How well do first-principles methods describe BaGdAuSe3 (Cmcm)?

### Volume
| source | value | notes |
|---|---|---|
| lab | 26.25 Å³/atom | diffraction |
| PBE+U | 27.65 Å³/atom | calculated |
| DFT (PBE) | 27.6 Å³/atom | calculated |
| r2SCAN+rVV10 | 26.68 Å³/atom | calculated |
| r2SCAN meta-GGA | 27.26 Å³/atom | calculated |